Calculated properties

According to LDA, HfCu₂Al in Fm-3m (on the lattice of TiCu2Al) has a calculated E_gap of 0.0 eV. Measurements on SrSi2 (cubic, P4332) find a density of 3.35 g/cm³. At the r2SCAN level, SrSi2 in P6/mmm shows a ρ_calc of 3.505 g cm⁻³, an avg. NN distance rNN of 2.685 Å, a lattice constant a of 4.092 Å, a c-axis lattice parameter of 4.698 Å and a mean bond length between the Si site and its 3 nearest neighbours of 2.362 Å. Experimentally, NaCl (Fm-3m) has a highest zone-centre phonon of 164 cm⁻¹ (film, far-infrared transmission). At the PBE level, rock-salt NaCl in Fm-3m (remark: without LO-TO splitting) shows a highest-frequency Γ mode without LO–TO splitting of 152 1/cm. According to PBE, RuTi₂C₂N in P-3m1 has a density of states within about 0.2 eV of the Fermi energy of 0.637 states/eV per atom. When MgS (Fm-3m) is measured, the bulk modulus is 78.9 GPa (powder, high-pressure equation of state). According to PBEsol, zinc blende magnesium sulfide has a bulk modulus B of 58 GPa. According to PET-OMAD-S (machine-learned potential), KLi2Sb in Fm-3m has an average volume per atom of 22 Å³/atom. At the PET-OMAD-S (machine-learned potential) level, Heusler NbRu₂Al shows a longitudinal wave speed cL in a polycrystal of 6.532 km s⁻¹, a polycrystalline transverse sound velocity of 3.674 km s⁻¹ and a ΘD (elastic) of 500.8 K. According to PBEsol, PdAuSnSb in P3m1 has an E_f of -0.3 eV/atom. Experimentally, KBr (Fm-3m) at ambient pressure has a band gap of 7.4 eV. According to GW (G0W0 from LDA), rock salt potassium bromide (at 1.5 GPa) has a calculated E_gap of 7.2 eV. At the PBEsol level, HfC₂ in P6/mmm shows an E_f of 0.7 eV/atom. Measurements on Lu (P63/mmc) find a resistivity of 76.6 μΩ cm (in the basal plane, 295 K, handbook value), a resistivity of 34.7 μΩ cm (single crystal, along c, 298 K) and an electron–phonon coupling constant of 0.31. According to r2SCAN, hcp lutetium has a phonon-limited basal-plane resistivity at 300 K of 73.46 uOhm cm, a phonon-limited resistivity along the c axis at 300 K of 32.01 uOhm cm, an electron-phonon interaction constant lambda of 0.658 and a 300 K electron mean free path of 2.285 nm. According to PET-OMat-S (machine-learned potential), half-Heusler ScPdSb in F-43m has a lattice thermal conductivity at 300 K, averaged over x, y and z of 12.12 W/m·K and a lattice thermal conductivity (κxx + κyy + κzz)/3 at 300 K with one isotope per element of 12.45 W/m·K.